* Mg2CdCaS4 (Cm): DFT (r2SCAN) conduction-band effective mass 0.28 m0
* Nb5N6 (P63/mcm): MACE-MPA-0 (machine-learned potential) volume per atom 11.3 Å³/atom; vs experiment: volume 11.02 Å³/atom (diffraction)
* Zr2Ni (I4/mcm, no. 140): DFT (PBEsol) cell parameter a 6.423 Å, cell parameter along the c axis 5.147 Å, mass density 7.543 g/cm³, mean nearest-neighbour distance 2.676 Å, shortest Zr–neighbor distance in the first coordination shell 2.727 Å, maximum distance from Zr to its first-shell neighbors 3.400 Å; vs experiment: a = 6.483, c = 5.267 Å (CuAl2 (C16) type, 298 K), density 7.234 g/cm³ (single crystal, 293 K)
* SrYGaO4 (I4mm), at 12 GPa: DFT-LDA computed minimum direct energy gap 4.157 eV
* GaAl2B3N6 (Cm, no. 8): SevenNet-l3i5+D3(BJ) (machine-learned potential) (remark: without LO-TO splitting) top zone-centre optical mode 1294 cm⁻¹
* YNbO4 (Pmc21): DFT (PBE) cell parameter a 3.441 Å, b 5.654 Å, cell parameter along the c axis 7.698 Å, mass density 5.451 g/cm³, mean nearest-neighbour distance 2.043 Å; vs experiment: YNbO4 (β-fergusonite, C2/c): density 5.57 g/cm³ (calculated from cell)
* InGaNSb (Pmc21, no. 26), [001] axis strained uniaxially by -1%: DFT (r2SCAN) volume per atom 21.1 Å³/atom
* YLaSi2O7 (C2, no. 5): SevenNet-0 (machine-learned potential) bulk modulus B 122 GPa
* ordered AlSe0.5S0.5, nanosheet: optB88-vdW hole effective mass mh* harmonically averaged over directions 2.788 m0
* HfSiO4 (I41/a), on the lattice of HfGeO4: DFT (PBE) computed minimum direct energy gap 4.677 eV
* Ga2AlAs3 (P3m1, no. 156), -0.75% biaxial strain parallel to (0001): DFT (PBEsol) relative change in the (0001) interplanar spacing 0.366 %
* HfZr2NbN4 (Cmmm), +0.75% biaxial strain in the (001) plane: PET-OMAD-S (machine-learned potential) total energy per atom referenced to zero strain 1.926 meV per atom, mean in-plane stress (negative in compression) 3.559 GPa
* TiIrCo2 (P4/mmm, no. 123): DFT (PBEsol) (remark: without LO-TO splitting) top zone-centre optical mode 272 cm⁻¹
* PdNi3Si4 (Pm, no. 6): DFT (PBEsol) mean radius of the first coordination shell around the silicon site 2.414 Å
* Ag2Cu3AuSn2 (Pm, no. 6), +0.5% biaxial strain parallel to (001): DFT (PBE) electronic density of states near the Fermi level (within about 0.2 eV) 0.289 states/eV per atom, total energy per atom referenced to zero strain 0.411 meV per atom, mean in-plane stress (negative in compression) 0.727 GPa
* Ti2ZrMoC4 (C2/m, no. 12), +1.5% biaxial strain parallel to (001): DFT (r2SCAN) maximum distance from C to its first-shell neighbors 2.295 Å, relative change in the (001) interplanar spacing -0.762 %
* ordered Hf0.5Zr0.5SiO4 (Cm, no. 8): HSEsol computed electronic band gap 5.80 eV
* Na2PdC2 (P-3m1, no. 164), external pressure of 5 GPa: DFT (PBEsol) conduction-band effective mass 0.19 m0
* Sn2SSe (P4/mmm): DFT (PBEsol) lowest ω_opt(Γ) (< 0 if imaginary) -62.35 cm⁻¹
* CaFeH3 (Pm-3m): DFT (PBEsol) (remark: doubtful) electronic density of states near the Fermi level (within about 0.2 eV) 0.239 states/eV per atom, spin polarisation of the electronic states near the Fermi level -3.89 %
* lanthanum copper oxyselenide (P4/nmm, no. 129), -2.4% equibiaxial strain in (001), other strain components zero: DFT (PBEsol) lowest ω_opt(Γ) (< 0 if imaginary) 71.19 cm⁻¹, average ε∞ 8.461, n∞ (orientational average) 2.909
* ordered Hf0.6Ti0.4N (R-3m, no. 166), [0001] axis strained uniaxially by +1%: DFT (PBEsol) average Poisson strain -0.286 %
* Cd5S4Se (R3m): DFT (PBE) volume per atom 26.8 Å³/atom
* ordered Ge0.5Si2.5N4 (F-43m, no. 216): DFT (PBEsol) enthalpy of formation -1.03 eV/atom
* Ge2Si (I-4m2, no. 119), -1% biaxial strain parallel to (001): DFT (r2SCAN) (remark: without LO-TO splitting) top zone-centre optical mode 413 cm⁻¹
* PbGe9 (Imm2, no. 44): GFN1-xTB (tight binding) (remark: without LO-TO splitting) top zone-centre optical mode 224 cm⁻¹
* ordered Bi2PTe2.5Se0.5 (P3m1, no. 156): PBE+D3(BJ) computed electronic band gap 0.00 eV
* MgZn6O7 (Imm2, no. 44), +3% equibiaxial strain in (001), other strain components zero: r2SCAN+D4 conduction-band effective mass 0.20 m0
* ZnAl2GeO6 (I4/m, no. 87): r2SCAN+rVV10 conduction-band effective mass 0.30 m0
* Hg5Se4Te (I-4m2), +2% uniaxial strain along [001]: DFT (PBEsol) volume per atom 30.0 Å³/atom
* TaIrSi2 (Pmn21, no. 31): DFT (PBE) volume per atom 14.5 Å³/atom
* Si3GeSSe7, sheet: DFT (PBEsol) electronic density of states near the Fermi level (within about 0.2 eV) 0.140 states/eV per atom